Al4TeSeS2 (space group P3m1); r2SCAN+D3(BJ)+SOC; hole effective mass m_h* harmonically averaged over directions: 0.290 m0
ordered Ta0.5Nb0.5WS2Se2 (space group P-6m2, #187); DFT-LDA; volume: 19 Å^3/atom
Ga5SbP2As4 (space group R3); GFN1-xTB (tight binding); volume: 24 Å^3/atom
CuPt-ordered GaP0.5As0.5 (space group R3m, #160); PBE0@PBE; theoretical bandgap energy: 2.7 eV [experiment: GaP0.5As0.5 (alloy, F-43m): band gap = 2.05 eV]
CeNiPdAl3 (space group P63/mmc); PET-OMat-S (machine-learned potential); ΔH_f: -0.7 eV per atom
Sb3B5N8 (space group P3m1, #156); PBE+D3(BJ); volume: 12 Å^3/atom
θ-tantalum mononitride, -0.5% isotropic strain within the (0001) plane; CHGNet 0.3.0 (machine-learned potential) (remark: without LO-TO splitting); highest optical phonon frequency at Γ: 535 cm-1
Zn5S4Te (space group I-4m2); PET-OMat-S (machine-learned potential); elastic modulus C44: 37.96 GPa; VRH Poisson's ratio: 0.296; longitudinal acoustic velocity (polycrystalline average): 4.772 km s⁻¹; S-wave velocity of the polycrystalline material: 2.567 km s⁻¹; Debye temperature Θ_D from the average sound velocity: 304.9 K
Fe3AlSi (space group Pm-3m, #221); GGA-PBEsol (remark: without LO-TO splitting); highest optical phonon frequency at Γ: 643 cm-1
α-germanium(II) sulfide, ε_[001] = -2%, uniaxial; GLLB-SC (remark: doubtful: the k-points may have missed a band edge, or a crossing of bands); hole effective mass m_h* harmonically averaged over directions: 0.505 m0 [experiment: unstrained GeS (orthorhombic layered, Pnma): hole mass = 1.59 m_e (along b, 77 K, ARPES)]
ordered Sn0.25Ge0.25Si0.5O2 (space group Cmm2, #35), (001) in-plane biaxial strain of -3%, no out-of-plane cell relaxation; GGA-PBEsol; hole effective mass m_h* harmonically averaged over directions: 1.300 m0; ΔE vs. the undeformed cell: 30.34 meV/atom; direction-averaged in-plane stress σ_ip (positive for tension): -18.73 GPa
ordered Mg0.75Cd0.125Zn0.125Se (space group Cmmm, #65); DFT-LDA; cell parameter a: 7.641 Å; unit-cell parameter b: 21.67 Å; length of lattice vector c: 3.810 Å; density: 5.030 g/cm3; average nearest-neighbor distance: 2.680 Å; shortest Zn–neighbor distance in the first coordination shell: 2.608 Å